ZrWSe2Te2 in #10 by PBEsol (remark: doubtful: it includes the strain energy of another functional's geometry) → E_f -0.55 eV per atom
PbCd4S4Se in #119, (100) plane strained biaxially by -1.5% by SevenNet-l3i5+D3(BJ) (machine-learned potential) → strain energy 2.215 meV/atom, average in-plane stress (σ_xx + σ_yy)/2 (tensile > 0) -0.836 GPa
WVN2 in #123, P = 2.5 GPa by r2SCAN → density of states within about 0.2 eV of the Fermi energy 0.694 states/eV per atom
ordered NbS1.5Se0.5, 2D sheet by PBE (remark: doubtful) → WF 6.00 eV
ordered Cd0.25Zn0.75O in #6 by PBE → cell volume per atom 13.4 Å3/atom
WMo3Se8 in Pm by rev-vdW-DF2 → calculated E_gap 0.00 eV
NiCdGa4Bi4 in C222, at 1.5 GPa by PBEsol → lattice parameter along the a axis 6.454 Å, length of lattice vector b 11.55 Å, c 6.257 Å, D_calc 9.159 g/cm³, average nearest-neighbor distance ⟨d_NN⟩ 2.690 Å, minimum first-shell coordination distance d_min of Ni 2.607 Å
K4HgCS in #160, +2% (0001) biaxial strain, out-of-plane dimension fixed by HSE06 → calculated E_gap 0.79 eV
Zn5S2Se2Te in R3m, +0.8% biaxial strain in the (10-10) plane by PBE → strain energy 0.869 meV/atom, average in-plane stress (σ_xx + σ_yy)/2 (tensile > 0) 0.845 GPa
FePt2Ni9 in #123 by LAK → density of states within about 0.4 eV of the Fermi energy 0.784 states/eV per atom, near-E_F spin polarization -66.50 %, largest local spin magnetic moment μ_spin 3.180 μ_B
ordered SnZr0.5Ti0.5O3 in #25 by r2SCAN (remark: doubtful) → hole conductivity effective mass (directional harmonic mean) 0.555 m₀
ordered CdSe0.2Te0.8 in #82, +4.5% strain applied along the [110] axis by PBEsol → conduction-band effective mass 0.05 m₀
beta-Si3N4 in P63/m, +2% uniaxial strain along [1-100] by PET-OMat-S (machine-learned potential) → cell volume per atom 10.7 Å3/atom [experiment: unstrained Si3N4 (P63/m): volume 10.40 Å³/atom (295 K, diffraction)]
NaKO in F-43m by r2SCAN+D3(BJ) → conduction-band effective mass 0.39 m₀
1T-hafnium disulfide, (0001) plane strained biaxially by -1.5% by PET-OMAD-S+D3(BJ) (machine-learned potential) → cell volume per atom 19.8 Å3/atom
zincblende magnesium sulfide by PBEsol → shear modulus (VRH average) 18.12 GPa, modulus of elasticity (Hill average) 49.25 GPa, C11 70.97 GPa, C12 51.86 GPa, C44 27.77 GPa
AuIn in #221 by r2SCAN → cell volume per atom 20.7 Å3/atom
ZrMoS4 in #187, +1.5% strain applied along the [11-20] axis by RPBE (remark: doubtful) → density of states within about 0.2 eV of the Fermi energy 0.168 states/eV per atom
2H-lead iodide, (0001) plane strained biaxially by -2.4% by SevenNet-l3i5+D3(BJ) (machine-learned potential) → cell volume per atom 40.9 Å3/atom [experiment: unstrained PbI2 (P-3m1): volume 41.79 Å³/atom (diffraction)]
CdSn2GeO4 in #8 by rev-vdW-DF2 → cell volume per atom 15.9 Å3/atom
Cu3Au-type Au3Li by PBEsol → cell volume per atom 16.1 Å3/atom [experiment: volume 15.68 Å³/atom (diffraction)]
manganese sulfide in #225, P = 2 GPa by LDA → net spin moment 1.95 Bohr magnetons per atom
ordered Ge0.3125Si0.6875 in #6, (001) plane strained biaxially by +0.5% by PBEsol → conduction-band effective mass 0.27 m₀
Mg2Sn3O8 in #186 by PBE0 → calculated direct gap E_g,dir 4.314 eV